{"compound": "Cu2ZnSiSSe3", "space_group": "Cm, monoclinic", "system": "+1.6% (001) biaxial strain", "method": "PBE0", "volume [Å³ per atom]": 21}
{"compound": "LaRuP", "space_group": "P4/nmm, tetragonal", "method": "GAM", "volume [Å³ per atom]": 22}
{"compound": "Al5NAs2PSb", "space_group": "Cm, monoclinic", "method": "PBEsol", "volume [Å³ per atom]": 20}
{"compound": "CdHgS2", "space_group": "R3m, rhombohedral", "method": "Stillinger-Weber (force field)", "volume [Å³ per atom]": 25}
{"compound": "CaO2", "space_group": "Cmcm", "method": "HISS", "volume [Å³ per atom]": 14}
{"compound": "Cu3Ni3Sn2", "space_group": "Fmmm, orthorhombic", "method": "PET-OMat-S (machine-learned potential)", "volume [Å³ per atom]": 14}
{"compound": "Ba2MgIn3", "space_group": "Cm", "system": "-0.75% biaxial strain in the (001) plane", "method": "r2SCAN", "volume [Å³ per atom]": 33}
{"compound": "PbP2O6", "space_group": "C2/m", "experiment": "PbP2O6 (P21/c): volume = 13.91 Å³/atom (diffraction)", "method": "PBEsol", "volume [Å³ per atom]": 15}
{"compound": "InCu", "space_group": "P6_3/mmc, hexagonal", "system": "P = 10 GPa", "method": "LDA", "volume [Å³ per atom]": 16}
{"compound": "CuAlTe2 (copper aluminum ditelluride)", "space_group": "Pm, monoclinic", "system": "P = 2 GPa", "method": "rev-vdW-DF2+U", "remark": "doubtful", "volume [Å³ per atom]": 25}
{"compound": "MgPt2In", "space_group": "I4/mmm, tetragonal", "method": "LDA", "volume [Å³ per atom]": 16}
{"compound": "Zr2TeSe", "space_group": "Imma", "method": "r2SCAN+D3(BJ)-ATM", "volume [Å³ per atom]": 24}